Simulation summary

Crystal; Space group; Case; observed; Method; Remark; Volume [Å³ per atom]
Ir2 Sc3 Tl1; #123; -; -; PET-OMat-S (machine-learned potential); -; 19
Ga1 P4 Sb3; #156; -; -; MACE-MPA-0 (machine-learned potential); -; 30
O3 S1; #14; under biaxial strain of +0.75% in the (001) plane; unstrained O3 S1 (P21/c): volume = 13.78 Å³/atom (diffraction); SevenNet-l3i5+D3(BJ) (machine-learned potential); -; 14
Ag1 In1 Te2; #12; -; Ag1 In1 Te2 (I-42d): volume = 33.02 Å³/atom (diffraction); BEEF-vdW; -; 29
Ag1 Se2 Y1; #113; -; -; PBEsol; -; 23
As4 S5; #4; -; As4 S5 (P21/m): volume = 25.16 Å³/atom (diffraction); r²SCAN+D3(BJ); -; 26
La4 Lu1 O12 Sc3; #2; -; -; PET-OMAD-S+D3(BJ) (machine-learned potential); -; 13
LaIrAsO; P4/nmm; -; -; r2SCAN; -; 18
Ba2 La1 Nb1 O6; #12; uniaxial [010] strain of -1%; unstrained Ba2 La1 Nb1 O6 (C2/m): volume = 15.61 Å³/atom (300 K, diffraction); vdW-DF-C09; -; 16
In5 Sb3 Se3; #25; -; -; r²SCAN+SOC; -; 34
TiVSeTe3; P3m1; -; -; LDA; -; 23
As1 Mo2 Sc4 Te1; #65; -; -; HISS; -; 21
Co2 Pb2 Sr1; #139; -; -; LDA; -; 21
As2 W1; #12; uniaxial [010] strain of +1%; -; PBEsol; -; 17
Al1 As1 B1 N1; #160; -; -; PET-OMat-S (machine-learned potential); -; 13
Al1 Ga2 P3; #119; under biaxial strain of +1.5% in the (001) plane; -; GFN1-xTB (tight binding); -; 22
Sr2ZnO2ClBr; I4mm; -; -; r2SCAN; -; 19
NiZrO3; R-3; -; -; HSE06; -; 11
Ge2 Ni1 Zr1; #129; -; -; r2SCAN; -; 16
GaSCl; P21/m; -; -; optPBE-vdW; -; 25
C1 Fe2 Ga2 Y1; #123; under biaxial strain of -3% in the (001) plane; -; SOGGA; -; 13
Cr1 V3 Zr2; #166; -; -; AM05; -; 16
NiAs-type BaO; #194; uniaxial [1-100] strain of +2.4%; -; rigid-ion Morse (force field); -; 21
Cu1 Ni1; #59; -; -; r2SCAN; -; 11
LiMgPdSn-type CrFeCoGa; -; -; -; r2SCAN; doubtful: the cells may be in different spin or electronic states, so their differences needn't come from the stated change; 12
Cl6 Cs1 Sn1 Y1; #149; under biaxial strain of -1.5% in the (0001) plane; -; PET-OMAD-S (machine-learned potential); -; 36
3R-MoSe2; -; uniaxial [11-20] strain of -3%; -; CHGNet 0.3.0+D3(BJ) (machine-learned potential); -; 20
Zn3PdAg; C2/c; -; -; PET-OMat-S (machine-learned potential); -; 15
O6 Pd2 Zr1; #162; uniaxial [1-100] strain of +1%; -; r2SCAN; -; 11
Tl2BaPtO4; I-4m2; -; -; AM05; -; 18
Ir3Co2; I4/mmm; -; -; r2SCAN; doubtful; 13
Se4 Sn2 Te2 Ti1; #12; under 3 GPa; -; HSE06+D3(BJ); -; 24